Calculated properties

tetragonal BiNi₂Y₅ (I4/mcm, no. 140), biaxial ε∥ = +2.4%, (001) plane by PET-OMAD-S (machine-learned potential) → strain-induced change in total energy 4.374 meV atom⁻¹, mean in-plane stress (negative in compression) 1.429 GPa
rhombohedral Co₂Fe₂Ni (R3m, no. 160) by GGA-PBE → atomic volume 11.3 Å³/atom
hexagonal CuGaS₂ (P6₃/mmc, no. 194) by DFT-LDA → frequency of the lowest Γ-point optical mode (negative values denote imaginary frequencies) 10.71 cm^-1
rhombohedral GaHgO₆Sn₂ (R3, no. 146) by GGA-PBEsol → near-Fermi-level density of states (DOS, window half-width ≈ 0.2 eV) 0.115 states/eV per atom
AlFe₂O₄ spinel by PET-OMat-S (machine-learned potential) → atomic volume 10.4 Å³/atom
BaSrZr2O6 (P4/mmm) by GGA-PBE → density ρ 5.621 g cm⁻³, mean NN distance 2.267 Å, a 4.205 Å, cell length c 8.410 Å, min. NN distance for Zr 2.073 Å
Nb7V (P2/m), +1.6% uniaxial strain along [010] by PET-OMAD-S (machine-learned potential) → atomic volume 17.0 Å³/atom
cubic Hf₂O₆PbSr (Fm3̄m, no. 225) by GGA-PBEsol → me* 0.36 m₀
RuRhCo2Al4 (Pmm2) by PET-OMat-S (machine-learned potential) → atomic volume 12.6 Å³/atom
otavite (CdCO3) (R-3c), -0.75% biaxial strain in the (10-10) plane by r2SCAN meta-GGA → me* 0.57 m₀
Zn2SeTe (R3m), +1% uniaxial strain along [0001] by r2SCAN meta-GGA → strain-induced change in total energy 0.637 meV atom⁻¹, applied uniaxial stress (σ > 0 for tension) 0.852 GPa
HfCrCSi (R3m) by GGA-PBEsol → calculated band gap 0.00 eV
tetragonal O₃SrTi (P4/mbm, no. 127) by GGA-PBEsol → atomic volume 11.8 Å³/atom; vs measured: O3SrTi (Pm-3m): volume 11.91 Å³/atom (diffraction)
orthorhombic AlCuSe₂ (Amm2, no. 38), biaxial ε∥ = +1%, (001) plane by rev-vdW-DF2 → a 3.591 Å, b-axis lattice constant 3.566 Å, cell length c 12.92 Å, density ρ 4.989 g cm⁻³, mean NN distance 2.505 Å, shortest Al nearest-neighbour distance 2.417 Å; vs measured: unstrained AlCuSe2 (chalcopyrite, I-42d): density 4.7 g/cm³
rhombohedral ordered Cd₀.₅Zn₀.₅O (R3m, no. 160), biaxial ε∥ = -1.5%, (101̄0) plane by r2SCAN meta-GGA → strain-induced change in total energy 2.909 meV atom⁻¹, mean in-plane stress (negative in compression) -2.213 GPa
trigonal GaN₃ScY (P3m1, no. 156) by SevenNet-l3i5 (machine-learned potential) (remark: without LO-TO splitting) → top zone-centre optical mode 612 cm^-1
trigonal CdHgSe₃Zn (P3m1, no. 156) by Stillinger-Weber (force field) → arithmetic mean of the Voigt and Reuss shear moduli 25.53 GPa, Hill Young's modulus EH 66.69 GPa, C11 100.7 GPa, C12 42.25 GPa, C13 35.80 GPa, C33 89.07 GPa
monoclinic Ga₂O₃, biaxial ε∥ = -2%, (100) plane by PET-OMAD-S (machine-learned potential) → strain-induced change in total energy 6.324 meV atom⁻¹, mean in-plane stress (negative in compression) -4.834 GPa
body-centered cubic Au by vdW-DF-cx → ⟨vF⟩ 14.26 10⁵ m/s, arithmetic mean of the Voigt and Reuss shear moduli 23.32 GPa, Hill Young's modulus EH 66.76 GPa, C11 162.3 GPa, C12 161.8 GPa, C44 76.52 GPa; vs measured: Au (fcc, Fm-3m): shear modulus 28 GPa (293 K), Young's modulus 80 GPa (298 K)
monoclinic Hf₃N₈Si₃ (Pm, no. 6) by GGA-PBE → calculated band gap 2.20 eV
monoclinic LiNaSe₄V₂ (P2/m, no. 10), uniaxial strain ε = +0.75% along [001] by GGA-PBEsol → atomic volume 19.3 Å³/atom
CdHgSSe (R3m), -1% uniaxial strain along [0001] by GGA-PBEsol → strain-induced change in total energy 0.574 meV atom⁻¹, applied uniaxial stress (σ > 0 for tension) -0.608 GPa
Ti3LaB (Pm-3m) by MACE-MPA-0 (machine-learned potential) → atomic volume 18.9 Å³/atom
Sn5STe4 (I4/mmm), +1.5% uniaxial strain along [001], other dimensions held by PET-OMAD-S (machine-learned potential) → strain-induced change in total energy 2.378 meV atom⁻¹, applied uniaxial stress (σ > 0 for tension) 1.666 GPa
S₂Zr, sheet, +2.4% in-plane uniaxial strain perpendicular to the shortest lattice vector by GGA-PBEsol → frequency of the lowest Γ-point optical mode (negative values denote imaginary frequencies) 150.7 cm^-1
Pd (Fm-3m) by GGA-PBE → Fermi-level density of states 2.596 states/eV per atom, ⟨vF⟩ 2.501 10⁵ m/s, arithmetic mean of the Voigt and Reuss shear moduli 44.08 GPa, Hill Young's modulus EH 121.8 GPa, C44 64.92 GPa, transverse acoustic velocity vT in polycrystalline form 1.958 km/s; vs measured: shear modulus 43 GPa (polycrystal, coarse-grained, fully dense), Young's modulus 121 GPa (fcc, 293 K, dynamic), C44 71.73 GPa (single crystal, 300 K), transverse speed of sound 1.958 km/s (298 K, quasi-isotropic)
orthorhombic ordered GaTe₀.₇₅S₀.₂₅ (Cmmm, no. 65) by PET-MAD-S 1.6 (machine-learned potential) → formation energy -0.32 eV atom⁻¹
ScInN2 (P4/mmm), +1% uniaxial strain along [001] by PET-MAD-S 1.6 (machine-learned potential) → strain-induced change in total energy 0.929 meV atom⁻¹, applied uniaxial stress (σ > 0 for tension) 2.438 GPa
hexagonal C₂CdSc₄Sn (P6̄m2, no. 187) by DFT-LDA → formation energy -0.61 eV atom⁻¹
rhombohedral GaO₆Sc₃ (R3, no. 146), at 10 GPa by DFT-LDA → directional harmonic mean hole mass ⟨1/mh*⟩⁻¹ 1.159 m₀
tetragonal NbO₉Sr₃Ti₂ (P4/mmm, no. 123) by rev-vdW-DF2+U → near-Fermi-level density of states (DOS, window half-width ≈ 0.4 eV) 0.178 states/eV per atom
monoclinic AlGaIn₂OS₅ (Cm, no. 8) by r2SCAN meta-GGA → a 15.46 Å, b-axis lattice constant 3.584 Å, cell length c 7.186 Å, density ρ 4.329 g cm⁻³, mean NN distance 2.272 Å, angle β between the conventional lattice vectors a and c 104.5 deg